Computed values

| Compound | Space group | System | Method | Remark | Result | observed |
|---|---|---|---|---|---|---|
| hexagonal ZrNi2Si | P6_3/mmc | - | SevenNet-l3i5 (machine-learned potential) | - | lowest optical phonon frequency at Γ (imaginary shown as negative) 102.4 1/cm | - |
| tetragonal GdMnRuGa2 | I-4m2 | - | PBEsol | - | computed energy gap 0.0 eV | - |
| K2CuC2O6 | Fdd2 | - | HSE06 | - | maximum spin magnetic moment on a single atom 0.752 μ_B | - |
| monoclinic Ge6Se5Te | C2/m | [010] axis strained by +1%, remaining dimensions unchanged | BEEF-vdW | - | E_strained − E_unstrained 0.622 meV per atom; σ_uniaxial (tensile > 0) 0.860 GPa | - |
| trigonal Mo2Re2S7Se | P3m1 | at 1 gigapascals | HSE12s+SOC | - | computed energy gap 0.0 eV | - |
| orthorhombic CTe2 | Cmce | at 1.5 gigapascals | vdW-DF-C09 | - | lowest optical phonon frequency at Γ (imaginary shown as negative) 53.25 1/cm | - |
| tetragonal EuZnSbF | P4/nmm | - | PBEsol+SOC | - | net magnetization 1.7 Bohr magnetons per atom | - |
| hexagonal Ni7Au2 | P-62m | - | PBEsol | - | bulk elastic modulus 196 GPa | - |
| tetragonal Ta4Ni | I4/m | - | PET-OMat-S (machine-learned potential) | - | cell volume per atom 17 Å3/atom | - |
| monoclinic Sc6YGaN8 | C2 | - | HSE06 | - | computed direct gap Eg,dir 1.349 eV | - |
| MnIr2Al3 | P4/mmm | -3.6% biaxial strain in the (110) plane | r²SCAN | - | computed energy gap 0.0 eV | - |
| trigonal Mn2Rh3Sb | P-3m1 | - | vdW-DF-C09 | - | net magnetization 1.5 Bohr magnetons per atom | - |
| orthorhombic FeCo3Ni2 | Amm2 | - | EAM (force field) | - | bulk elastic modulus 168 GPa | - |
| tetragonal Co3Al4 | I4/mmm | - | SevenNet-l3i5 (machine-learned potential) | - | lowest optical phonon frequency at Γ (imaginary shown as negative) 128.2 1/cm | - |
| triclinic SnSbF5 | P1 | fixed GeSbF5 cell | HSEsol | - | computed energy gap 5.0 eV | - |
| Li | Im-3m | - | WC | - | elastic tensor component C44 10.89 GPa; Poisson's ratio (Hill) 0.355 | C44 8.8 GPa (bcc, 298 K), Poisson's ratio 0.36 (bcc, 298 K) |
| rhombohedral Hf2VS6 | R-3 | - | LDA | doubtful | electronic density of states near the Fermi level (within about 0.2 eV) 0.513 states/eV per atom | - |
| α-quartz GeO2 | - | [1-100] axis strained uniaxially by +0.75% | PBEsol | - | computed direct gap Eg,dir 3.407 eV | unstrained GeO2 (hexagonal, quartz type, P3121): band gap 6.6 eV |
| monoclinic ZnCdVN3 | Cm | - | r²SCAN | - | me* 0.89 m_e | - |
| monoclinic SnPt4S10 | C2/m | at 1.5 gigapascals | HSE06+D3(BJ) | - | computed direct gap Eg,dir 1.605 eV | - |
| orthorhombic VGa2O4 | Imma | - | N12 | doubtful: it includes the strain energy of another functional's geometry | formation energy from the elements -1.8 eV atom⁻¹ | - |
| hexagonal NbW4CrN6 | P-6m2 | ferromagnetic order | PBEsol | - | formation energy from the elements -0.5 eV atom⁻¹ | - |
| InCrO2 | C2/m | - | MS-B86bl | doubtful: it includes the strain energy of another functional's geometry | formation energy from the elements -1.5 eV atom⁻¹ | - |
| rhombohedral Y2C3N6 | R-3c | +2.4% biaxial strain parallel to (0001) | r²SCAN | - | E_strained − E_unstrained 5.042 meV per atom; ⟨σ∥⟩ (tension positive) 2.241 GPa | - |
| hexagonal Ni3C | P6_322 | +1.5% biaxial strain parallel to (10-10) | r2SCAN+rVV10 | - | electronic density of states near the Fermi level (within about 0.2 eV) 0.618 states/eV per atom | - |
| triclinic C22H12S4 | P-1 | at 3 gigapascals | rVV10 | doubtful: the cell isn't fully relaxed | cell volume per atom 10 Å3/atom | C22H12S4 (P-1) at ambient pressure: volume 10.92 Å³/atom (93 K, diffraction) |
| C4H6O2Se2 | P-1 | - | PBEsol | - | hole effective mass (harmonic mean over directions) 3.431 m_e | - |
| rhombohedral CrAs2Se6 | R3 | +2.4% biaxial strain parallel to (0001) | rev-vdW-DF2+SOC | - | computed energy gap 0.0 eV | - |
| MgHfZrAg | P4mm | - | revTPSS | - | electronic density of states near the Fermi level (within about 0.2 eV) 0.468 states/eV per atom; ⟨vF⟩ 4.465 10⁵ m/s | - |
| monoclinic Rb2Na2Au2SbP | Pm | - | MVS | - | median optical excitation energy 3.708 eV | - |
| tetragonal Cd2Be3S5 | I-4m2 | - | MACE-MPA-0 (machine-learned potential) | - | formation energy from the elements -0.8 eV atom⁻¹ | - |
| Sc2S2Te | P-3m1 | - | HSE06 | - | computed energy gap 1.6 eV | - |